Compound, Space group, System, Method, Volume per atom [A^3/atom], measured
Sc2Zr2CoNiZn2, "I4mm, #107", -, HSE, 17.2, -
Nb3N2, "R-3c, #167", -, HSE, 12.2, -
Ta2VC2, "R-3m, #166", -, MS1, 11.8, -
ordered In0.5Ga0.5N, "R-3m, #166", (10-10) in-plane biaxial strain of +1.6%, GGA-PBEsol, 11.2, -
AcZn2VN4, "I-42m, #121", +2% axial strain in the [001] direction, GGA-PBEsol, 13.1, -
GaAl5P6, C222, -, GGA-PBEsol, 20.4, -
ordered In0.6Ga0.4P0.6Sb0.4, "R3m, #160", -, GGA-PBEsol, 26.6, -
La3Au, "P4/mmm, #123", -, PET-OMat-S (machine-learned potential), 31.8, -
V3Ag2, "I4/mmm, #139", -, vdW-DF3-opt1, 14.6, -
Pb2Cd2S3Se, R-3m, -, DFT-LDA, 22.5, -
Ga5Al3N8, R3m, -, PET-OMAD-S (machine-learned potential), 11.0, -
Al4N3P, "P-43m, #215", at 12 gigapascals, PET-OMat-S (machine-learned potential), 12.0, -
La2Pd2O5, "P42/m, #84", -, r2SCAN+D3(BJ)-ATM, 14.0, volume = 14.05 Å³/atom (diffraction)
Li4HgP2, "R-3m, #166", -, GGA-PBEsol, 18.6, -
SrCuO6I, P312, -, r2SCAN+D4, 13.5, -
SrCa2N2, "P-3m1, #164", -, r²SCAN, 18.5, -